Calculated properties

Within MACE-MPA-0+D3(BJ) (machine-learned potential), LiThNSe (R-3m, #166) is found to have a cell volume per atom of 18.8 Å³ per atom.
zinc-blende manganese monoxide was studied in LDA, where its cell volume per atom equals 11.4 Å³ per atom. Measurements on MnO (Fm-3m) find a volume of 10.99 Å³/atom (diffraction).
Within HSE06, HfCo₃ (Pm-3m, #221) (remark: doubtful: the run may have ended in a false, metastable or unconverged electronic or spin state) is found to have a cell volume per atom of 13.5 Å³ per atom.
Within GGA-PBEsol, B₃PAsSb (P3m1, #156) (+1.6% uniaxial strain along [0001]) is found to have a cell volume per atom of 14.5 Å³ per atom.
CaPdO₃ (P6₃mc, #186) was studied in GGA-PBEsol, where its cell volume per atom equals 13.3 Å³ per atom.
Bi₂GeO₅ (Cmc2₁, #36) was studied in PET-MAD-S 1.6 (machine-learned potential), where its cell volume per atom equals 14.7 Å³ per atom. Experiment gives it a volume of 14.46 Å³/atom (diffraction).
Ga₂AlBP₄ (I-42m, #121) was studied in r²SCAN, where its cell volume per atom equals 17.9 Å³ per atom.
Within r²SCAN, orthorhombic CZSiS is found to have a cell volume per atom of 17.9 Å³ per atom. When it is measured, the volume is 18.26 Å³/atom (296 K, diffraction).
ordered Cs₀.₅Rb₀.₅MgP (P4mm, #99) was studied in GGA-PBEsol, where its cell volume per atom equals 27.3 Å³ per atom.
Within r²SCAN, V₅Ge (Cmmm, #65) is found to have a cell volume per atom of 13.3 Å³ per atom.
Ca₆AgAuSn₄ (I4/mmm, #139) was studied in PET-OMat-S (machine-learned potential), where its cell volume per atom equals 27.3 Å³ per atom.
Ba2Pt2SnSbGe4 (Amm2) was studied in r2SCAN+rVV10, where its cell volume per atom equals 23.3 Å³ per atom.
WRhAl (P3112) was studied in HSE06, where its cell volume per atom equals 14.5 Å³ per atom.
perovskite lanthanum lutetium oxide was studied in PET-MAD-S 1.6 (machine-learned potential), where its cell volume per atom equals 14.4 Å³ per atom.
Within PET-OMat-S (machine-learned potential), TiTa₂Mo (Fm-3m, #225) is found to have a cell volume per atom of 17.2 Å³ per atom.
RhAl3S6 (R-3) (+0.8% uniaxial strain along [0001]) was studied in r2SCAN+SOC, where its cell volume per atom equals 17.6 Å³ per atom.
LaAuZn₂Ge (Imm2, #44) was studied in PET-OMat-S (machine-learned potential), where its cell volume per atom equals 20.4 Å³ per atom.
SnPb₃Te₄ (Pm-3m, #221) was studied in HSE06, where its cell volume per atom equals 34.0 Å³ per atom.
Within r²SCAN, Sc₃YO₆ (R-3, #148) is found to have a cell volume per atom of 12.7 Å³ per atom.
Hf₂Zr₂CN₃ (Pmmm, #47) was studied in GGA-PBEsol, where its cell volume per atom equals 11.8 Å³ per atom.
Within GGA-PBEsol, HfPtPd2 (I4/mmm) is found to have a cell volume per atom of 15.7 Å³ per atom.
Mg₃SSe₂ (P3m1, #156) was studied in WC, where its cell volume per atom equals 25.4 Å³ per atom.
Ca₂Mg₂AsSe₂Cl (Imm2, #44) was studied in HSE06, where its cell volume per atom equals 23.7 Å³ per atom.
α-arsenic(III) telluride (C2/m, #12) (+1% biaxial strain in the (001) plane) was studied in PET-MAD-S 1.6+D3(BJ) (machine-learned potential), where its cell volume per atom equals 29.6 Å³ per atom. When unstrained As2Te3 (C2/m) is measured, the volume is 28.35 Å³/atom (300 K, diffraction).
Ru₃Sb (P6₃/mmc, #194) was studied in GGA-PBEsol, where its cell volume per atom equals 14.9 Å³ per atom.
Within vdW-DF3-opt1, ZnIn₂Se₄ (zinc indium selenide) (P-42m, #111) (-2% biaxial strain in the (001) plane) is found to have a cell volume per atom of 26.2 Å³ per atom. In experiments on unstrained ZnIn2Se4 (I-4), the volume is 26.60 Å³/atom (diffraction).
Within r²SCAN, Sr₄Ir₄TlCdSi₂ (I4mm, #107) is found to have a cell volume per atom of 24.4 Å³ per atom.
Within PET-OMAD-S (machine-learned potential), LaZnAl₂Ge (Fmm2, #42) is found to have a cell volume per atom of 19.4 Å³ per atom.
In₆PSb₅ (C222, #21) (at 0.5 GPa) was studied in r2SCANh, where its cell volume per atom equals 32.8 Å³ per atom.
Within PET-OMat-S (machine-learned potential), ordered Si₀.₅Ge₀.₅O₂ (I-4m2, #119) is found to have a cell volume per atom of 9.8 Å³ per atom.
Within GGA-PBEsol, TiZn₂Si (P4/mmm, #123) is found to have a cell volume per atom of 13.8 Å³ per atom.
SrGa2H2 (P-3m1) was studied in r2SCAN-L, where its cell volume per atom equals 15.5 Å³ per atom. Experiment gives it a volume of 15.71 Å³/atom (diffraction).